Calculated properties

wurtzite MgTe (space group P63mc) by M08-HX => calculated largest eigenvalue gap in the neighborhood of the Fermi level 5.433 eV, calculated electronic gap between occupied and empty levels 5.433 eV [expt.: band gap 3.49 eV (β, wurtzite, direct)]
GaAlBAs₃ (space group Cm), neutral point defect Bᵢ, 36-atom host supercell by AM05 => calculated largest eigenvalue gap in the neighborhood of the Fermi level 0.740 eV, calculated electronic gap between occupied and empty levels 0.000 eV
Ga₆AlAs₇ (space group C2), neutral point defect Al_Ga (site 2 of 3), 56-atom host supercell by HSE06 => calculated largest eigenvalue gap in the neighborhood of the Fermi level 1.617 eV, calculated electronic gap between occupied and empty levels 1.617 eV
ordered Sn₀.₅GeSi₁.₅N₄ (space group R3m), point defect Pb_Ge (4-fold site), 1/4 substitution by HSE06 => calculated largest eigenvalue gap in the neighborhood of the Fermi level 2.806 eV, calculated electronic gap between occupied and empty levels 2.806 eV
BaTl₂Cr₂O₈ (space group R-3m) by DD-r²SCANH => calculated largest eigenvalue gap in the neighborhood of the Fermi level 4.340 eV, calculated electronic gap between occupied and empty levels 4.340 eV
trivanadium heptoxide (space group Pmmn) by revM11 (remark: doubtful) => calculated largest eigenvalue gap in the neighborhood of the Fermi level 8.299 eV, calculated electronic gap between occupied and empty levels 8.299 eV
HgZn₂SSe₂ (space group P3m1), point defect Ga_Hg, 1/4 substitution by HSE06 => calculated largest eigenvalue gap in the neighborhood of the Fermi level 1.162 eV, calculated electronic gap between occupied and empty levels 0.000 eV
CdSbO₃ (space group R3) by r²SCAN => calculated largest eigenvalue gap in the neighborhood of the Fermi level 1.568 eV, calculated electronic gap between occupied and empty levels 1.568 eV
Ga₆AlP₄As₃ (space group Imm2), point defect In_Ga (site 6 of 6), 1/12 substitution by HSE06 => calculated largest eigenvalue gap in the neighborhood of the Fermi level 2.034 eV, calculated electronic gap between occupied and empty levels 2.034 eV
ferroelectric lithium tantalate, point defect Ag_Ta, 1/14 substitution by TASK => calculated largest eigenvalue gap in the neighborhood of the Fermi level 3.270 eV, calculated electronic gap between occupied and empty levels 1.532 eV [expt.: undoped LiTaO3 (R3c): band gap 4.8 eV (powder, UV-vis diffuse reflectance)]
YCd2BiO6 (space group R3), neutral Cd vacancy (site 2 of 2), 30-atom cell by HSE06 => calculated largest eigenvalue gap in the neighborhood of the Fermi level 1.835 eV, calculated electronic gap between occupied and empty levels 1.206 eV, net spin magnetization integrated over the cell 2 Bohr magnetons, maximum local spin moment 0.611 Bohr magnetons
CdAl₂S₃Se (space group P1) by HSE06 => calculated largest eigenvalue gap in the neighborhood of the Fermi level 3.583 eV, calculated electronic gap between occupied and empty levels 3.583 eV
ordered Sn₀.₂₅Ge₀.₇₅Te (space group R3m) by mTASK => calculated largest eigenvalue gap in the neighborhood of the Fermi level 0.366 eV, calculated electronic gap between occupied and empty levels 0.366 eV
ordered ZnS₀.₇₅Te₀.₂₅ (space group Amm2), point defect As_Te, 1/4 substitution by HSE06 => calculated largest eigenvalue gap in the neighborhood of the Fermi level 1.273 eV
Sc₇NiI₁₂ (space group R-3), neutral point defect Scᵢ, 40-atom host supercell by B1WC (remark: doubtful: the cells may be in different spin or electronic states, so their differences needn't come from the stated change) => calculated largest eigenvalue gap in the neighborhood of the Fermi level 0.836 eV, calculated electronic gap between occupied and empty levels 0.836 eV, net spin magnetization integrated over the cell 1 Bohr magnetons
wurtzite-derived Mg₂PN₃ by DD-RSH-CAM => calculated largest eigenvalue gap in the neighborhood of the Fermi level 6.107 eV, calculated electronic gap between occupied and empty levels 6.107 eV [expt.: optical gap 5.0 eV (at an unstated temperature, by diffuse reflectance spectroscopy)]